Calculated properties

Q: What does PET-MAD-S 1.6 (machine-learned potential) give for wurtzite InN in P63mc?
A: The Hill-averaged shear modulus GH is 54.51 GPa, the modulus of elasticity (Hill average) is 144.7 GPa, the stiffness matrix element C11 is 220.2 GPa, the stiffness matrix element C12 is 111.6 GPa, the stiffness matrix element C13 is 91.65 GPa and the stiffness matrix element C33 is 223.9 GPa.
When it is measured, the C12 is 104 GPa (298 K). When InN (P63mc) is measured, the C11 is 225 GPa (film, grazing-incidence inelastic x-ray scattering), the C13 is 108 GPa (film, grazing-incidence inelastic x-ray scattering) and the C33 is 265 GPa (film, grazing-incidence inelastic x-ray scattering).

Q: What does PET-OMat-S (machine-learned potential) give for LaNi3Pb2 in P6/mmm?
A: The Hill-averaged shear modulus GH is 33.11 GPa, the modulus of elasticity (Hill average) is 88.02 GPa, the stiffness matrix element C11 is 117.4 GPa, the stiffness matrix element C12 is 58.33 GPa, the stiffness matrix element C13 is 65.78 GPa and the stiffness matrix element C33 is 173.1 GPa.

Q: What does PET-OMAD-S (machine-learned potential) give for ordered TiSi0.75Ge0.25 in P2/m?
A: The Hill-averaged shear modulus GH is 44.49 GPa, the modulus of elasticity (Hill average) is 119.5 GPa, the Poisson's ratio from the Hill-averaged bulk and shear moduli is 0.343, the speed of sound (longitudinal, polycrystalline) is 6.098 km s⁻¹, the transverse wave speed cT in a polycrystalline solid is 2.983 km s⁻¹ and the elastic Debye temperature θD is 409.4 K.

Q: What does PBE+D3(BJ) give for HfSSe in P-3m1?
A: The Hill-averaged shear modulus GH is 26.84 GPa, the modulus of elasticity (Hill average) is 64.83 GPa, the stiffness matrix element C11 is 126.9 GPa, the stiffness matrix element C12 is 22.67 GPa and the stiffness matrix element C13 is 8.80 GPa.

Q: What does PET-OMat-S (machine-learned potential) give for Ag3Se2 in P-421m?
A: The Hill-averaged shear modulus GH is 10.43 GPa, the modulus of elasticity (Hill average) is 29.38 GPa, the stiffness matrix element C11 is 67.87 GPa, the stiffness matrix element C12 is 40.17 GPa, the stiffness matrix element C13 is 47.82 GPa and the stiffness matrix element C33 is 73.27 GPa.

Task: estimate the SevenNet-l3i5 (machine-learned potential) result for ZrNbSe2Te2 in P2/m.
Answer: Hill-averaged shear modulus GH 9.34 GPa and modulus of elasticity (Hill average) 22.08 GPa

Task: estimate the PET-OMat-S (machine-learned potential) result for Ga2AlN3 in Imm2.
Answer: Hill-averaged shear modulus GH 112.9 GPa and modulus of elasticity (Hill average) 278.9 GPa

Q: What does MACE-MPA-0 (machine-learned potential) give for Y4BiAsO4 in C2/m?
A: The Hill-averaged shear modulus GH is 28.15 GPa, the modulus of elasticity (Hill average) is 76.02 GPa, the Poisson's ratio from the Hill-averaged bulk and shear moduli is 0.350, the speed of sound (longitudinal, polycrystalline) is 4.522 km s⁻¹, the transverse wave speed cT in a polycrystalline solid is 2.170 km s⁻¹ and the elastic Debye temperature θD is 269.7 K.

Task: estimate the DFT (PBEsol) result for ordered Si0.5Ge0.5 in Pmma.
Answer: Hill-averaged shear modulus GH 55.92 GPa, modulus of elasticity (Hill average) 136.4 GPa and relative energy vs. the Cm polymorph 0.74 meV per atom

Q: What does PET-OMAD-S (machine-learned potential) give for Hf3CN in R3m?
A: The Hill-averaged shear modulus GH is 102.9 GPa, the modulus of elasticity (Hill average) is 258.5 GPa, the stiffness matrix element C11 is 346.9 GPa, the stiffness matrix element C12 is 82.70 GPa, the stiffness matrix element C13 is 100.2 GPa and the stiffness matrix element C33 is 329.4 GPa.

Q: What does EAM (force field) give for hcp Au in P63/mmc?
A: The Hill-averaged shear modulus GH is 28.43 GPa, the modulus of elasticity (Hill average) is 80.69 GPa, the stiffness matrix element C11 is 211.8 GPa, the stiffness matrix element C12 is 155.7 GPa, the stiffness matrix element C13 is 132.5 GPa and the stiffness matrix element C33 is 228.4 GPa.
Experimentally, Au (Fm-3m) has a shear modulus of 28.5 GPa (polycrystal, hard-drawn). Experimentally, Au (fcc, Fm-3m) has a Young's modulus of 78.5 GPa.

Q: What does MACE-MPA-0 (machine-learned potential) give for FeCoPdNi in Pmmm?
A: The Hill-averaged shear modulus GH is 90.75 GPa and the modulus of elasticity (Hill average) is 233.3 GPa.

Q: What does SevenNet-0 (machine-learned potential) give for BaFe2ZrO6 in R3?
A: The Hill-averaged shear modulus GH is 51.93 GPa, the modulus of elasticity (Hill average) is 136.2 GPa, the stiffness matrix element C11 is 225.4 GPa, the stiffness matrix element C12 is 98.38 GPa, the stiffness matrix element C13 is 67.07 GPa and the stiffness matrix element C33 is 180.2 GPa.

Task: estimate the MACE-MPA-0 (machine-learned potential) result for KYHf2O6 in P4/mmm.
Answer: Hill-averaged shear modulus GH 84.21 GPa, modulus of elasticity (Hill average) 216.2 GPa, stiffness matrix element C11 303.0 GPa, stiffness matrix element C12 80.46 GPa, stiffness matrix element C13 96.23 GPa and stiffness matrix element C33 356.4 GPa

Q: What does GFN1-xTB (tight binding) give for Sn in P63/mmc?
A: The Hill-averaged shear modulus GH is 19.09 GPa, the modulus of elasticity (Hill average) is 51.62 GPa, the stiffness matrix element C11 is 84.54 GPa, the stiffness matrix element C12 is 46.35 GPa, the stiffness matrix element C13 is 42.97 GPa and the stiffness matrix element C33 is 90.16 GPa.
When Sn (I41/amd) is measured, the shear modulus is 18.4 GPa (cast). When Sn (β, I41/amd) is measured, the Young's modulus is 49.9 GPa (293 K).

Task: estimate the PET-MAD-S 1.6 (machine-learned potential) result for HgMgSeTe in R3m.
Answer: Hill-averaged shear modulus GH 14.52 GPa, modulus of elasticity (Hill average) 39.04 GPa, stiffness matrix element C11 65.40 GPa, stiffness matrix element C12 33.07 GPa, stiffness matrix element C13 27.59 GPa and stiffness matrix element C33 68.42 GPa

Task: estimate the DFT (PBE) result for ordered Ga0.5Al0.5Sb in P3m1.
Answer: Hill-averaged shear modulus GH 27.08 GPa, modulus of elasticity (Hill average) 68.05 GPa, stiffness matrix element C11 87.19 GPa, stiffness matrix element C12 30.38 GPa, stiffness matrix element C13 20.35 GPa and stiffness matrix element C33 102.5 GPa

Q: What does DFT-LDA give for ordered Sn0.5Ge0.5 in F-43m?
A: The Hill-averaged shear modulus GH is 36.99 GPa, the modulus of elasticity (Hill average) is 90.86 GPa, the stiffness matrix element C11 is 91.75 GPa, the stiffness matrix element C12 is 37.75 GPa, the stiffness matrix element C44 is 45.67 GPa and the Poisson's ratio from the Hill-averaged bulk and shear moduli is 0.228.

Q: What does MACE-MPA-0 (machine-learned potential) give for BAs in Fm-3m?
A: The Hill-averaged shear modulus GH is 81.63 GPa, the modulus of elasticity (Hill average) is 206.6 GPa, the stiffness matrix element C11 is 283.2 GPa, the stiffness matrix element C12 is 78.26 GPa, the stiffness matrix element C44 is 70.08 GPa and the Poisson's ratio from the Hill-averaged bulk and shear moduli is 0.265.
Experiment gives BAs (cubic, F-43m) a Young's modulus of 388 GPa (single crystal) and a Poisson's ratio of 0.22. Experiment gives BAs (zinc blende, F-43m) a shear modulus of 128 GPa (single crystal, from measured elastic constants).

Task: estimate the PET-OMat-S (machine-learned potential) result for CsPbBr2I in Imma (C2/m order).
Answer: Hill-averaged shear modulus GH 7.49 GPa, modulus of elasticity (Hill average) 19.70 GPa, maximum phonon frequency at Γ (simulation cell) 148.1 cm⁻¹ and ΔE vs. P4/mmm order 0.598 meV per atom

Q: What does SevenNet-l3i5 (machine-learned potential) give for Sc2CuO4 in R3m (remark: doubtful: it relaxed to a cell whose proportions differ from the given one's by over 8%)?
A: The Hill-averaged shear modulus GH is 41.14 GPa, the modulus of elasticity (Hill average) is 113.3 GPa, the stiffness matrix element C11 is 234.6 GPa, the stiffness matrix element C12 is 156.4 GPa, the stiffness matrix element C13 is 112.4 GPa and the stiffness matrix element C33 is 179.2 GPa.

Q: What does PET-OMAD-S (machine-learned potential) give for ordered AlAs0.25P0.75 in P-43m?
A: The Hill-averaged shear modulus GH is 40.41 GPa, the modulus of elasticity (Hill average) is 103.5 GPa, the stiffness matrix element C11 is 114.4 GPa, the stiffness matrix element C12 is 60.58 GPa, the stiffness matrix element C44 is 53.06 GPa and the Poisson's ratio from the Hill-averaged bulk and shear moduli is 0.280.

Task: estimate the SevenNet-0 (machine-learned potential) result for Li2Pt4BiAsO8 in P4mm.
Answer: Hill-averaged shear modulus GH 23.37 GPa, modulus of elasticity (Hill average) 63.42 GPa, stiffness matrix element C11 107.5 GPa, stiffness matrix element C12 83.65 GPa, stiffness matrix element C13 56.03 GPa and stiffness matrix element C33 81.47 GPa

Task: estimate the SevenNet-0 (machine-learned potential) result for Cr2FeCoO6 in R3.
Answer: Hill-averaged shear modulus GH 44.93 GPa, modulus of elasticity (Hill average) 121.7 GPa, stiffness matrix element C11 223.9 GPa, stiffness matrix element C12 124.5 GPa, stiffness matrix element C13 95.90 GPa and stiffness matrix element C33 184.7 GPa

Q: What does DFT (PBE) give for fcc Cu (remark: doubtful)?
A: The Hill-averaged shear modulus GH is 52.51 GPa, the modulus of elasticity (Hill average) is 140.2 GPa, the stiffness matrix element C11 is 178.0 GPa, the stiffness matrix element C12 is 123.6 GPa, the stiffness matrix element C44 is 81.43 GPa and the Poisson's ratio from the Hill-averaged bulk and shear moduli is 0.335.
Measurements on Cu (Fm-3m) find a shear modulus of 45 GPa (approximate), a Young's modulus of 117 GPa (fcc), a C11 of 168.4 GPa (fcc), a C12 of 121.4 GPa (cubic, single crystal, 298 K), a C44 of 75 GPa (single crystal, 300 K) and a Poisson's ratio of 0.343 (annealed).

Task: estimate the EAM (force field) result for Fe4Co5Pt in Cmmm.
Answer: Hill-averaged shear modulus GH 67.89 GPa and modulus of elasticity (Hill average) 182.7 GPa

Task: estimate the MACE-MPA-0 (machine-learned potential) result for Mo2Cr2CN3 in P-6m2 (P-6m2 order with 20% unlike pairs).
Answer: Hill-averaged shear modulus GH 171.3 GPa, modulus of elasticity (Hill average) 448.1 GPa, maximum phonon frequency at Γ (simulation cell) 649.0 cm⁻¹ and ΔE vs. P3m1 order -1.311 meV per atom

Q: What does PET-OMAD-S (machine-learned potential) give for Ge3S2Se in P-3m1?
A: The Hill-averaged shear modulus GH is 36.20 GPa, the modulus of elasticity (Hill average) is 92.46 GPa, the stiffness matrix element C11 is 116.0 GPa, the stiffness matrix element C12 is 37.18 GPa, the stiffness matrix element C13 is 54.82 GPa and the stiffness matrix element C33 is 95.90 GPa.

Task: estimate the r2SCAN+D3(BJ) result for Na6CdBr8 in Fm-3m.
Answer: Hill-averaged shear modulus GH 12.74 GPa, modulus of elasticity (Hill average) 31.78 GPa, stiffness matrix element C11 44.61 GPa, stiffness matrix element C12 9.08 GPa and stiffness matrix element C44 10.18 GPa

Q: What does PET-OMat-S (machine-learned potential) give for Mn2PtNi9 in P4/mmm?
A: The Hill-averaged shear modulus GH is 87.06 GPa, the modulus of elasticity (Hill average) is 225.5 GPa, the stiffness matrix element C11 is 251.7 GPa, the stiffness matrix element C12 is 151.7 GPa, the stiffness matrix element C13 is 147.3 GPa and the stiffness matrix element C33 is 252.4 GPa.

Q: What does PET-OMat-S (machine-learned potential) give for Y3Sc3GaN7 in R3m?
A: The Hill-averaged shear modulus GH is 92.48 GPa, the modulus of elasticity (Hill average) is 235.2 GPa, the stiffness matrix element C11 is 319.6 GPa, the stiffness matrix element C12 is 114.8 GPa, the stiffness matrix element C13 is 81.24 GPa and the stiffness matrix element C33 is 350.7 GPa.

Q: What does MACE-MPA-0 (machine-learned potential) give for LiBiO3 in R-3c?
A: The Hill-averaged shear modulus GH is 50.54 GPa, the modulus of elasticity (Hill average) is 130.6 GPa, the stiffness matrix element C11 is 179.9 GPa, the stiffness matrix element C12 is 76.35 GPa, the stiffness matrix element C13 is 70.35 GPa and the stiffness matrix element C33 is 153.0 GPa.